4Hc-tantalum diselenide, W incorporated on the Ta sublattice (WTa) (site 1 of 2), 1 in 12 by rMS-RPBEl → density of states within about 0.4 eV of the Fermi level 0.629 states/eV per atom
awaruite (FeNi3) by GGA-PBEsol → density of states within about 0.4 eV of the Fermi level 0.863 states/eV per atom, spin polarisation near the Fermi level -58.07 %, largest spin moment on one atom 2.876 μB; vs experimental value: ordered moment 2.75 μB (for Fe, neutron diffraction)
monoclinic CaSb3 in #12, neutral Ca monovacancy (VCa), 32-atom cell by r²SCAN → density of states within about 0.4 eV of the Fermi level 0.263 states/eV per atom
tetragonal Pt6CrSb in #123, neutral Cr monovacancy (VCr), 32-atom cell by MS-PBEl → density of states within about 0.4 eV of the Fermi level 0.797 states/eV per atom, spin polarisation near the Fermi level 34.81 %, net spin moment of the cell 10.37 μB, largest spin moment on one atom 3.190 μB
SrAgO2 in P4/mmm, N substituting for O, 1 in 16 by optB88-vdW → density of states within about 0.4 eV of the Fermi level 0.301 states/eV per atom
orthorhombic Ni2Pt3Co in #65 by GGA-PBEsol → density of states within about 0.4 eV of the Fermi level 1.326 states/eV per atom, spin polarisation near the Fermi level -36.67 %, shear modulus (Hill average) 114.2 GPa, Young's modulus (Hill average) 297.8 GPa, largest spin moment on one atom 1.927 μB, Poisson's ratio (Hill average) 0.304
tetragonal Ir6Ti2B in #123, neutral Ir monovacancy (VIr) (13-fold site), 36-atom cell by GGA-PBEsol → density of states within about 0.4 eV of the Fermi level 0.406 states/eV per atom
tetragonal TaVC2 in #99, neutral Ta-on-vanadium antisite defect (Ta_V) (site 3 of 3), 48-atom cell by vdW-DF3-opt1 → density of states within about 0.4 eV of the Fermi level 0.454 states/eV per atom
Sc6Au5Ga in C2/m by HSE12 → density of states within about 0.4 eV of the Fermi level 0.436 states/eV per atom
rhombohedral Sc2GeTe in #166, neutral Sc monovacancy (VSc), 28-atom cell by HSE → density of states within about 0.4 eV of the Fermi level 0.252 states/eV per atom
hexagonal AlTaMg2B8 in #191, neutral Al-on-Ta antisite defect (AlTa), 48-atom cell by r²SCAN → density of states within about 0.4 eV of the Fermi level 0.122 states/eV per atom
bismuth-I, Sn on a lattice site (SnBi), 1 in 32 by MN15-L (remark: doubtful) → density of states within about 0.4 eV of the Fermi level 0.241 states/eV per atom
rhombohedral Ga3Pt3Sc in #148, neutral Sc monovacancy (VSc), 28-atom cell by r²SCAN → density of states within about 0.4 eV of the Fermi level 0.264 states/eV per atom
monoclinic Pt5Rh7 in #12 by r²SCAN → density of states within about 0.4 eV of the Fermi level 1.473 states/eV per atom
trigonal W7V2 in #164 by HISS → density of states within about 0.4 eV of the Fermi level 0.327 states/eV per atom
rhombohedral AsP in #166 by LDA → density of states within about 0.4 eV of the Fermi level 0.179 states/eV per atom
orthorhombic PbSn3Nb2 in #43 by r²SCAN → density of states within about 0.4 eV of the Fermi level 0.506 states/eV per atom, shear modulus (Hill average) 46.58 GPa, Young's modulus (Hill average) 120.9 GPa, energy of mixing from NbSn2 and NbPb2 in the Fddd structure 8.726 meV/atom, Poisson's ratio (Hill average) 0.298, longitudinal speed of sound in a polycrystal 4.236 km/s
Ni4Ga3Ge in R3, neutral N interstitial, 32-atom cell by r2SCAN-L → density of states within about 0.4 eV of the Fermi level 0.330 states/eV per atom
orthorhombic AlTi2LaO6 in #26, neutral O monovacancy (VO) (site 1 of 4), 40-atom cell by r²SCAN → density of states within about 0.4 eV of the Fermi level 0.467 states/eV per atom
TiCu2Al in Fm-3m, Fe substituting for Ti, 1 in 8 by HSEsol → density of states within about 0.4 eV of the Fermi level 0.289 states/eV per atom, spin polarisation near the Fermi level 3.31 %, net spin moment of the cell 4.98 μB, largest spin moment on one atom 3.344 μB
Mg2Si in P4/nmm, neutral O interstitial, 24-atom cell by mBEEF → density of states within about 0.4 eV of the Fermi level 0.189 states/eV per atom
monoclinic In3Zn8Ca3 in #12, neutral In monovacancy (VIn) (8-fold site), 28-atom cell by HSE → density of states within about 0.4 eV of the Fermi level 0.371 states/eV per atom
tetragonal Sn4AuPd3Ba2 in #115 by HSE → density of states within about 0.4 eV of the Fermi level 0.437 states/eV per atom
monoclinic PdCsTe in #12 by HSE → density of states within about 0.4 eV of the Fermi level 0.263 states/eV per atom